Calculated properties

With DFT-PBE, we obtain for ordered Mg0.5Cd0.5S in P3m1, No. 156 (ε_[1-100] = -1%, uniaxial) a wavenumber of the lowest-lying optical phonon at the Brillouin zone centre (negative if imaginary) of 63.03 cm-1, an average high-frequency dielectric constant of 4.895 and a long-wavelength index of refraction (isotropic average) of 2.212.
With PET-OMat-S (machine-learned potential), we obtain for MnNiP in Pnma, No. 62 an atomic volume of 11.3 A^3/atom.
With PBE+U, we obtain for NaV2Cr3O8 in Cm, No. 8 a magnetic moment of 0.21 μ_B/atom.
With DFT-r2SCAN, we obtain for Hf4VCr2N7 in C2/m, No. 12 a magnetic moment of 0.57 μ_B/atom.
In the lab, unstrained Si3N4 (c (cubic), Fd-3m) shows a band gap of 4.8 eV. With HSE06@PBE, we obtain for willemite-II silicon nitride (ε_[001] = -1.5%, uniaxial) a calculated smallest direct gap of 5.680 eV.
Calculations on Sc3V3N8 in P-6, No. 174 with PET-OMAD-S (machine-learned potential) yield a modulus of rigidity (Hill average) of 10.92 GPa, an aggregate Young's modulus Y (VRH) of 31.82 GPa, a second-order elastic constant C11 of 126.0 GPa, a second-order elastic constant C12 of 124.4 GPa, a second-order elastic constant C13 of 98.20 GPa and a second-order elastic constant C33 of 231.8 GPa.
Calculations on Y5Pt2Bi in I4/mcm, No. 140 with DFT-PBEsol (remark: doubtful: the average over energy may be far from the value at the Fermi level itself, and can even change the other way) yield an electronic DOS in a window of about ±0.4 eV centered on the Fermi energy of 0.960 states/eV per atom.
With DFT-r2SCAN, we obtain for BaVCrO4 in Pmmn, No. 59 a magnetic moment of 0.00 μ_B/atom.
As measured, unstrained FeBO3 (calcite type, R-3c) has a = 4.628, c = 14.488 Å (298 K, X-ray powder diffraction). As measured, unstrained FeBO3 (trigonal, R-3c) has a density of 4.28 g/cm³ (298 K, X-ray density). With DFT-r2SCAN, we obtain for calcite-type iron borate (ε_[0001] = +1.6%, uniaxial) (remark: not the ground state) an a of 4.629 Å, a c of 14.71 Å, a D_calc of 4.184 g/cm^3, an average nearest-neighbor distance ⟨d_NN⟩ of 1.511 Å, a minimum first-shell distance around O of 1.379 Å and a d_max from O to its first coordination shell of 1.379 Å.
With PET-MAD-S 1.6 (machine-learned potential), we obtain for TaNbCN in P4/mmm, No. 123 (under biaxial strain of -1.2% in the (100) plane) a strain energy of 3.872 meV/atom and an average of the two in-plane principal stresses (tension taken as positive) of -4.937 GPa.
With rigid-ion Morse (force field), we obtain for Sn2GeSiO8 in P2/m, No. 10 (remark: without LO-TO splitting) an ω_max(Γ) of 928 cm-1.
With DFT-PBEsol, we obtain for GeSiO2S2 in C2 (+1.5% shear strain between [010] and [100]) an average nearest-neighbor distance ⟨d_NN⟩ of 1.856 Å, a minimum first-shell distance around Ge of 1.749 Å and a d_max from Ge to its first coordination shell of 2.234 Å.
With PET-MAD-S 1.6 (machine-learned potential), we obtain for Cs5RbI6 in P2/m, No. 10 an atomic volume of 47.8 A^3/atom.
With rev-vdW-DF2, we obtain for InBNAs in P3m1, No. 156 an electronic DOS in a window of about ±0.2 eV centered on the Fermi energy of 0.375 states/eV per atom.
With DFT-PBEsol, we obtain for FePtNi6 in Cmcm, No. 63 (under biaxial strain of -0.75% in the (010) plane) a magnetic moment of 0.86 μ_B/atom.
Calculations on ordered FeSe0.5Te0.5 in C222, No. 21 with DFT-r2SCAN yield an electronic DOS in a window of about ±0.4 eV centered on the Fermi energy of 0.669 states/eV per atom and a largest local spin magnetic moment μ_spin of 2.952 Bohr magnetons.
Calculations on CuGaPCl in R3m (+1.5% uniaxial strain along [0001]) with DFT-PBEsol yield an atomic volume of 20.3 A^3/atom.
Calculations on Pb2CGe in R3m with PET-OMAD-S (machine-learned potential) yield an atomic volume of 24.6 A^3/atom.
Calculations on ordered WSe0.25Te1.75 in P3m1, No. 156 with DFT-r2SCAN (remark: doubtful: it includes the strain energy of another functional's geometry) yield an E_f of -0.15 eV/atom.
In experiments on unstrained FeB (Pnma), the volume is 8.23 Å³/atom (300 K, diffraction). With MACE-MPA-0 (machine-learned potential), we obtain for iron monoboride in Pnma, No. 62 (under biaxial strain of -1% in the (001) plane) an atomic volume of 7.7 A^3/atom.
Calculations on Ag6InSn in P4/mmm, No. 123 with WC yield an electronic DOS in a window of about ±0.2 eV centered on the Fermi energy of 0.299 states/eV per atom.
Calculations on ordered SnS1.5Se0.5 in P3m1, No. 156 (under biaxial strain of -1.5% in the (11-20) plane) with PET-OMat-S+D3(BJ) (machine-learned potential) yield an atomic volume of 22.9 A^3/atom.
Calculations on CdMg3S2Se2 in P3m1, No. 156 with PET-OMAD-S (machine-learned potential) yield a second-order elastic constant C44 of 12.77 GPa.
Measurements on unstrained MnNi3 (Pm-3m) find a volume of 11.60 Å³/atom (diffraction). Calculations on MnNi3 in Pm-3m, No. 221 (under biaxial strain of -1.6% in the (110) plane) with MACE-MPA-0 (machine-learned potential) yield an atomic volume of 11.2 A^3/atom.
With MACE-MPA-0 (machine-learned potential), we obtain for Pb2RuSnO6 in I4/m, No. 87 an E_f of -1.28 eV/atom.
With rSCAN, we obtain for potassium hexafluorocobaltate(III) in Fm-3m, No. 225 a magnetic moment of 0.40 μ_B/atom.
With DFT-PBEsol, we obtain for TiGaO3 in R3c, No. 161 a D_calc of 5.394 g/cm^3, an average nearest-neighbor distance ⟨d_NN⟩ of 1.944 Å, an a of 5.094 Å, a c of 13.61 Å and a ⟨d⟩ from the Ga site to its 6 NNs of 2.040 Å.
Calculations on CdZnGe2O6 in R3, No. 146 with WC yield an orientationally averaged effective hole mass (harmonic average) of 2.263 m_0.
Calculations on Ni3Fe in I4/mmm, No. 139 (uniaxial ε_[110] = +1.5%, ε_⊥ = 0) with MACE-MPA-0 (machine-learned potential) yield a strain energy of 2.674 meV/atom and a uniaxial normal stress (compression negative) of 4.978 GPa.
With DFT-HSE06, we obtain for ordered In0.5Al0.5Bi in P3m1, No. 156 (at the lattice parameters of InAlSb2) a calculated band gap of 0.00 eV.
With MACE-MPA-0 (machine-learned potential), we obtain for TiNiSi2 in P4/mmm, No. 123 (ε_[001] = +3%, uniaxial) a strain energy of 5.793 meV/atom and a uniaxial normal stress (compression negative) of 5.114 GPa.
With r2SCAN+rVV10, we obtain for cubic strontium fluoride a wavenumber of the lowest-lying optical phonon at the Brillouin zone centre (negative if imaginary) of 235.8 cm-1.